Calculated properties

Within PBE, tetragonal Fe4Co3Ni intermetallic (P4/mmm) (P4/mmm order with 50% unlike pairs) is found to have a volume of 11.5 Å³/atom.
Within SevenNet-0 (machine-learned potential), tetragonal AuBi3 intermetallic (P4/mmm) (at 1 GPa) is found to have a volume of 31.6 Å³/atom.
Sr2ZrTiO6 (P4/mmm) was studied in PBE, where its volume equals 13.4 Å³/atom.
Within PBE, monoclinic yttrium gallium aluminum nitride YGa2AlN4 (Pm) is found to have a volume of 13.0 Å³/atom.
Within LDA, trigonal Ga4In4SSe7 (P3m1) (at 8 GPa) is found to have a volume of 21.7 Å³/atom.
Within vdW-DF, hexagonal graphite (C) is found to have a volume of 9.3 Å³/atom. Experimentally, it has a volume of 8.82 Å³/atom (diffraction).
Within PBE, HfCo3Al2 (P6/mmm) is found to have a volume of 13.7 Å³/atom.
Ga8P7As (R3) was studied in optB88-vdW, where its volume equals 19.9 Å³/atom.
Within PBEsol, cubic lithium cobalt chloride Li6CoCl8 (Fm-3m) is found to have a volume of 17.4 Å³/atom. Experimentally, it has a volume of 17.99 Å³/atom (diffraction).
cubic InBi intermetallic (Fm-3m) was studied in CHGNet 0.3.0 (machine-learned potential), where its volume equals 32.9 Å³/atom. Experiment gives InBi (P4/nmm) a volume of 29.88 Å³/atom (diffraction).
tetragonal cadmium mercury telluride CdHgTe2 (P-4m2) (at 1 GPa) was studied in CHGNet 0.3.0 (machine-learned potential), where its volume equals 35.7 Å³/atom.
wurtzite MgO (P63mc) was studied in PBE+D3(BJ), where its volume equals 12.2 Å³/atom. In experiments on MgO (Fm-3m), the volume is 9.34 Å³/atom (296 K, diffraction).
orthorhombic Mn2Fe5Co intermetallic (Amm2) was studied in PBEsol, where its volume equals 10.8 Å³/atom.
Within PBEsol, orthorhombic ruthenium molybdenum silicide RuMo3Si8 (Cmmm) (+1% uniaxial strain along [010]) is found to have a volume of 15.0 Å³/atom.
trigonal InBNSb (P3m1) (+1.2% biaxial strain in the (0001) plane) was studied in PET-MAD-S 1.6 (machine-learned potential), where its volume equals 17.7 Å³/atom.
PtCuAl4 (Cmmm) was studied in PBEsol, where its volume equals 16.7 Å³/atom.
orthorhombic Si4CGe3 (Amm2) (+3% uniaxial strain along [100]) was studied in GFN1-xTB (tight binding), where its volume equals 20.0 Å³/atom.
Within PBE, C15 Al2Ca is found to have a volume of 21.4 Å³/atom. In the lab, Al2Ca (Fd-3m) shows a volume of 21.49 Å³/atom (diffraction).
monoclinic tantalum tungsten molybdenum nitride TaWMo2N2 (P21/m) (-3% uniaxial strain along [100]) was studied in SevenNet-0 (machine-learned potential), where its volume equals 12.3 Å³/atom.
Ni6MgAlC2 (P4/mmm) (at 10 GPa) was studied in PBE, where its volume equals 10.4 Å³/atom.
Within PBE+D4, Sb2OSe2 (P4/nmm) (-3% uniaxial strain along [100]) is found to have a volume of 22.0 Å³/atom.
antifluorite Rb2Se (Fm-3m) (at 1 GPa) was studied in SCAN, where its volume equals 40.8 Å³/atom. Experimentally, Rb2Se (Fm-3m) at ambient pressure has a volume of 42.97 Å³/atom (diffraction).
Within PBEsol, monoclinic GeSi2O6 (C2) (+1% uniaxial strain along [001]) is found to have a volume of 13.1 Å³/atom.
HfWV2Si4 (Pm) was studied in PET-OMat-S (machine-learned potential), where its volume equals 14.6 Å³/atom.